With r²SCAN+U, we obtain for AgW(PO₄)₂ [C2/m, no. 12] an elastic constant (C46) of 12.6 GPa.
With DFT-HSE06, we obtain for KAc(SO₄)₂ [P1̄, no. 2] a computed least direct gap of 7.90 eV, a computed band gap with spin-orbit coupling of 7.88 eV and a computed least direct gap with spin-orbit coupling of 7.90 eV.
With DFT-r2SCAN, we obtain for MgPd₇As₂Te₂ [I4/mmm, no. 139] an energy of formation of -0.42 eV per atom.
Calculations on lanthanum palladium aluminum germanide (La₂Pd₄AlGe₃) [P4̄m2, no. 115] with DFT-r2SCAN yield an energy of formation of -0.91 eV per atom.
With r²SCAN+U shifted to the HSE06 gap, we obtain for barium chromium fluoride (BaCrF₄) [C2/m, no. 12] a refractive index at long wavelengths of 1.51, an electronic permittivity of 2.27, a refractive index at 589 nm of 1.52, a birefringence at long wavelengths of 0.009, a birefringence at 589 nm of 0.010 and a Abbe number of 62.
With r²SCAN+rVV10, we obtain for Rb3NaU2Se6 [C2/m] a field gradient Vzz (Na) of 0.30 ×10²¹ V/m², a field gradient's asymmetry (Na) of 0.37, a quadrupole coupling size (Na) of 0.751 MHz and a highest NQR line (Na) of 0.384 MHz.
Calculations on C₈H₉NO₆ [P1̄, no. 2] with r²SCAN+rVV10 yield a distance to the next valence band of 0.53 eV.
Calculations on PtHg₂ intermetallic [P4/mmm, no. 123] with DFT-r2SCAN yield a reflectance (450 nm) of 42 %, a reflectance (550 nm) of 49 %, a reflectance (633 nm) of 55 % and a reflectance (650 nm) of 57 %.
Calculations on sodium platinum telluride (Na₂PtTe₂) [Cmc2₁, no. 36] with r²SCAN+rVV10 yield a mean electron mass of 0.51 electron masses.
With DFT-r2SCAN, we obtain for CsRbCN₂ [Cm, no. 8] a volume of 22.6 Å³ per atom.
With DFT-r2SCAN, we obtain for rubidium zinc oxide (Rb₂Zn₂O₃) [C2/m, no. 12] a mean Bader charge (Rb) of 0.82 e, a mean Bader charge (Zn) of 1.20 e and a mean Bader charge (O) of -1.34 e.
Calculations on ScAlPo₃ [Ama2, no. 40] with r²SCAN+rVV10 yield a mean Bader basin volume (Sc) of 12.6 Å³, a mean Bader basin volume (Al) of 11.0 Å³ and a mean Bader basin volume (Po) of 50.2 Å³.
With r²SCAN shifted to the HSE06 gap, we obtain for ScAlCO [P63mc] a computed onset above band gap of 1.30 eV, an onset of direct absorption at 10 per μm of 3.70 eV, a direct absorption at 589 nm of 0.00 per μm and an efficiency of an ideal solar cell 0.5 μm thick by direct absorption of 0.8 %.
With DFT-r2SCAN, we obtain for Y₇Pd₂Zn intermetallic [P4/mbm, no. 127] a plasma frequency of 1.97 eV, a rms Fermi velocity of 1.87 ×10⁵ m/s, a resistivity times mean free path of 26.1 ×10⁻¹⁶ Ω m², a lowest plasma frequency of 1.61 eV, a highest plasma frequency of 2.55 eV and a resistivity times mean free path along best axis of 17.2 ×10⁻¹⁶ Ω m².
With DFT-r2SCAN, we obtain for lanthanum rhodium palladium antimonide (La₂RhPd₄Sb₃) [P4̄m2, no. 115] a mean Bader basin volume (La) of 22.5 Å³, a mean Bader basin volume (Rh) of 20.3 Å³, a mean Bader basin volume (Pd) of 20.4 Å³ and a mean Bader basin volume (Sb) of 23.4 Å³.
Calculations on CaIn₅ intermetallic [Cmmm, no. 65] with DFT-r2SCAN yield an electrons per atom (filled shells, In 5s) of 1.3, a band centre from the Fermi level (filled shells, In 5s) of -4.89 eV, an electrons per atom (filled shells, In 5p) of 2.0 and a band centre from the Fermi level (filled shells, In 5p) of -3.22 eV.
Calculations on La2CoNi [Amm2] with DFT-r2SCAN yield a net moment of 0.00 μB per atom.
Calculations on lanthanum cobalt gallium carbide (LaCo₂GaC) [Cmcm, no. 63] with DFT-r2SCAN yield a density of 7.41 g/cm³.
Calculations on strontium indium arsenide (Sr₃In₂As₄) [Pnnm, no. 58] with r²SCAN+rVV10 yield an energy above hull of 0.0 meV/atom, a cohesive energy of 3.66 eV/atom and a density of 5.12 g/cm³.
Calculations on CaTi4O8 [C2/m] with r²SCAN+U yield a bulk over shear modulus of 1.58, a longitudinal sound speed of 7.05 km/s, a transverse sound speed of 4.13 km/s, a mean sound speed of 4.58 km/s, a Debye temperature of 576 K and a minimum lattice thermal conductivity of 1.5 W/(m K).
Calculations on FeCo₅ intermetallic [C2/m, no. 12] with DFT-r2SCAN yield an elastic constant (C46) of -51.8 GPa.
Calculations on Cs6MoP4 [P63mc] with r²SCAN+rVV10 yield an energy of formation of -0.57 eV per atom.
With DFT-r2SCAN, we obtain for Y2Co17C [C2/m] a mean Bader charge (Y) of 1.73 e, a mean Bader charge (Co) of -0.13 e and a mean Bader charge (C) of -1.28 e.
With r²SCAN+rVV10, we obtain for BaSb₂Se₄ [Cc, no. 9] a volume of 29.9 Å³ per atom. As measured, BaSb2Se4 (P21/c) has a volume of 29.31 Å³/atom (diffraction).